Computed values

compound & space group & experiment & functional & result \\
\hline
orthorhombic Cs$_2$HgSe$_8$Sn$_3$ & P2$_1$2$_1$2$_1$ & - & r2SCAN & formation energy -0.72 eV/atom \\
pyrite FeS2 & Pa-3 & C44 = 109.4 GPa (single crystal, 300 K) & OFR2 & elastic stiffness constant C$_{33}$ 419 GPa; elastic stiffness constant C$_{44}$ 118 GPa; elastic stiffness constant C$_{66}$ 118 GPa \\
B11 AgZr & - & volume = 19.85 Å³/atom (diffraction) & HSE06 & average volume per atom 20.0 Å³ per atom \\
Ni2NbAl & Fm-3m & - & BEEF-vdW, with its ensemble's spread & formation energy -0.44 eV/atom \\